{"formula": "WFeCu2Sb2", "sg": "P4mm", "case": "+3% uniaxial strain along [110]", "xc": "GGA-PBEsol", "theoretical band gap Eg [eV]": 0.00}
{"formula": "PbSi₂", "sg": "I4̄m2", "case": "on the lattice of SnSi2", "xc": "GGA-PBE", "theoretical band gap Eg [eV]": 0.00}
{"formula": "TiSnSe4", "case": "sheet", "xc": "HSEsol", "theoretical band gap Eg [eV]": 0.00}
{"formula": "InGa3P3As", "sg": "Amm2", "xc": "HSEsol", "theoretical band gap Eg [eV]": 1.65}
{"formula": "Al₂GaNSb₂", "sg": "P3m1", "xc": "WC", "theoretical band gap Eg [eV]": 0.00}
{"formula": "Al₃As₂Sb", "sg": "P3m1", "xc": "PBE0@PBE", "theoretical band gap Eg [eV]": 1.94}
{"formula": "Ba₃O₉SnTi₂", "sg": "P4/mmm", "case": "on the lattice of Pb3SnTi2O9", "xc": "PBE+U", "theoretical band gap Eg [eV]": 2.30}
{"formula": "cubic perovskite O₃SrTi", "xc": "DFT-LDA", "theoretical band gap Eg [eV]": 1.81, "experiment": "band gap = 3.3 eV (perovskite)"}